Computed values

Calculations on Ca2MgPd4Ga3 in P-4m2, #115 with PET-OMat-S (machine-learned potential) yield a volume of 19.6 Å³ per atom.
With DFT (PBEsol), we obtain for In3Ga4Sb4As3 in R3m, #160 (+2.4% biaxial strain in the (0001) plane) a volume of 29.5 Å³ per atom.
Calculations on TiZr3S4Se4 in P3m1, #156 (-0.5% uniaxial strain along [1-100]) with rev-vdW-DF2 yield a volume of 22.8 Å³ per atom.
With r2SCAN meta-GGA, we obtain for Y3C in R-3m, #166 a volume of 25.8 Å³ per atom.
With SevenNet-0 (machine-learned potential), we obtain for SrBF5 in Pmn21 a volume of 12.7 Å³ per atom.
With MACE-MPA-0 (machine-learned potential), we obtain for LuPd2Sb in Fm-3m, #225 a volume of 18.9 Å³ per atom.
Calculations on Pb2CuO2ClBr in I4mm, #107 with DFT (PBEsol) yield a volume of 18.7 Å³ per atom.
With SevenNet-0 (machine-learned potential), we obtain for Pd3Cu2In2 in R-3m, #166 (+1% biaxial strain in the (0001) plane) a volume of 16.7 Å³ per atom.
Calculations on Ta11Cr in Cmmm, #65 (at 8 GPa) with r2SCAN meta-GGA yield a volume of 16.9 Å³ per atom.
With SOGGA, we obtain for Ga8Pb in I4/mmm, #139 a volume of 19.0 Å³ per atom.
With PET-MAD-S 1.6 (machine-learned potential), we obtain for Rb2AgLaCl6 in Fm-3m (+0.75% biaxial strain in the (110) plane) a volume of 32.6 Å³ per atom.
Calculations on C14H24CoN2O15As4 in C2/c, #15 with r2SCAN+rVV10 yield a volume of 10.0 Å³ per atom.
With r2SCAN meta-GGA, we obtain for RaCaScBiO6 in F-43m, #216 a volume of 14.5 Å³ per atom.
Calculations on MgZrPt in P-62m with MS0 yield a volume of 18.7 Å³ per atom.
With MACE-MPA-0 (machine-learned potential), we obtain for Sc2GaAlN4 in I-4, #82 a volume of 12.8 Å³ per atom.
With PET-OMAD-S (machine-learned potential), we obtain for CrB-type ZrSi (+0.75% uniaxial strain along [100]) a volume of 17.3 Å³ per atom. Experimentally, unstrained ZrSi (Cmcm) has a volume of 17.49 Å³/atom (diffraction).
With MACE-MPA-0 (machine-learned potential), we obtain for MgVO3 in Cmcm, #63 (-2% biaxial strain in the (010) plane) a volume of 14.3 Å³ per atom. In the lab, unstrained MgVO3 (Cmmm) shows a volume of 13.88 Å³/atom (diffraction).
With r2SCAN meta-GGA, we obtain for WInO4 in P-3m1, #164 (-1% biaxial strain in the (10-10) plane) a volume of 18.1 Å³ per atom.
Calculations on C18H12N4 in P-1, #2 (at 2 GPa) with r2SCAN+rVV10 yield a volume of 9.3 Å³ per atom. In the lab, C18H12N4 (P-1) at ambient pressure shows a volume of 11.19 Å³/atom (295 K, diffraction).
With DFT (PBEsol), we obtain for Sr8SnPbO12 in R-3 (+1% uniaxial strain along [11-20]) a volume of 15.6 Å³ per atom.
Calculations on PdCo3SiGe3 in Cm, #8 (-2.4% biaxial strain in the (100) plane) with MACE-MPA-0 (machine-learned potential) yield a volume of 13.5 Å³ per atom.
Calculations on NaCa2GaO4 in I-42m, #121 with HSE06 hybrid DFT yield a volume of 15.1 Å³ per atom.
With HSE06 hybrid DFT, we obtain for FeCo3Si2 in C2/m, #12 (at 10 GPa) (remark: doubtful) a volume of 10.5 Å³ per atom.
Calculations on ZnSe in R3m, #160 with PET-MAD-S 1.6+D3(BJ) (machine-learned potential) yield a volume of 22.4 Å³ per atom. As measured, ZnSe (F-43m) has a volume of 22.76 Å³/atom (diffraction).